When AuRbBr$_4$ (space group P2$_1$/c, #14) is calculated with hybrid DFT (HSE06), the calculated band gap is 2.4 eV.
When Rb2AgNbS4 (space group I-4) is calculated with DFT (r2SCAN), the E$_{form}$ is -1.1 eV atom⁻¹.
We ran DFT (r2SCAN) on MgNaAs (space group P4/nmm, #129) and found that its high-frequency dielectric constant ε$_∞$ (r2SCAN) is 6.64.
When AuRbI$_3$ (space group C2/m, #12) is calculated with hybrid DFT (HSE06), the calculated band gap is 1.2 eV. As measured, it has a band gap of 1.11 eV (distorted double perovskite, monoclinic, powder absorption spectroscopy).
When CrLaCaO$_4$ (space group Cmc2$_1$, #36) is calculated with r2SCAN+U, the volume per atom is 13 Å³ per atom.
When B-type Dy$_2$O$_3$ (compare: structure) is calculated with RPBE against the same structure, the relative energy ΔE$_{RPBE}$ with respect to the trial's reported lower-energy structure is 58 meV/atom.
When EuRh₅InAs₂ (space group #123) is calculated with DFT (r2SCAN), the maximum local magnetic moment is 6.72 Bohr magnetons, the saturation magnetization is 0.48 T, the spin polarization ratio at the Fermi energy (absolute value) is 34 % and the magnetic energy difference ΔE = E$_{other}$ − E$_{FM}$ (lowest-energy other order) is 3 meV per magnetic atom.
When Li2ZnGeSe4 (space group I-4) is calculated with hybrid DFT (HSE06), the calculated direct band gap is 2.95 eV. When Li2ZnGeSe4 (monoclinic, Pc) is measured, the band gap is 2.5 eV (approximate value).
We ran r2SCAN+rVV10 on SnHgCa (space group R3m, #160) and found that its density is 7.51 g/cm³, its E$_{hull}$ (compound itself excluded from the hull) is 23 meV/atom, its energy of cohesion is 2.75 eV atom⁻¹ and its DOS(E$_F$) is 0.14 per eV per atom.
When Ce3GeSi5 (space group P-62m) is calculated with DFT (PBE), the volume per atom is 20 Å³ per atom.
When γ-Rh$_2$SrAs$_2$ is calculated with r2SCAN+rVV10, the density is 7.52 g/cm³, the E$_{hull}$ (compound itself excluded from the hull) is -25 meV/atom, the energy of cohesion is 4.83 eV atom⁻¹ and the DOS(E$_F$) is 0.60 per eV per atom.
When V2FeSi2 (space group P4/mbm) is calculated with DFT (r2SCAN), the volume per atom is 13 Å³ per atom.
We ran r2SCAN+rVV10 on Bi$_3$Ba$_4$ (space group I-43d, #220) and found that its magnetic moment is 0.0 Bohr magnetons per atom.
When OsOCl4 (space group I4) is calculated with DFT (PBE), the magnetic moment is 0.0 Bohr magnetons per atom.
We ran DFT (PBE) on anti-K2NiF4-type Bi$_2$Ba$_4$O and found that its magnetic moment is 0.0 Bohr magnetons per atom.
We ran DFT (r2SCAN) on NiMn$_2$Si$_6$ (space group Cmmm, #65) (without spin polarization) and found that its shear modulus of elasticity is 126 GPa and its Young's modulus is 307 GPa.
When Pt$_6$CaB$_4$ (space group P-3m1, #164) (without spin polarization) is calculated with DFT (r2SCAN), the E$_{form}$ is -0.4 eV atom⁻¹.
When USc$_6$O$_{12}$ (space group R-3, #148) is calculated with DFT (r2SCAN), the volume per atom is 12 Å³ per atom.
We ran r2SCAN+U on NiAgF$_6$ (space group P-1, #2) and found that its E$_{form}$ is -1.5 eV atom⁻¹.
We ran DD-r2SCANH with spin-orbit coupling on Ba$_2$GeP$_4$ (space group I-42d, #122) and found that its DD-r²SCANH E$_g$(min. direct) − E$_g$(fundamental) is 0.41 eV.
We ran DFT (r2SCAN) on PtCoH$_2$ (space group R-3m, #166) and found that its volume per atom is 8 Å³ per atom.
When AcMn2Ge2 (space group I4/mmm) is calculated with DFT (r2SCAN), the magnetic moment is 0.0 Bohr magnetons per atom.
When TmO$_2$H (space group Pmn2$_1$, #31) is calculated with optB86b-vdW (remark: 4f levels left out), the calculated band gap is 4.8 eV.
When PaBeSi (space group P63/mmc) is calculated with DFT (r2SCAN) (remark: the magnetic order is undecided), the magnetic moment is 0.2 Bohr magnetons per atom.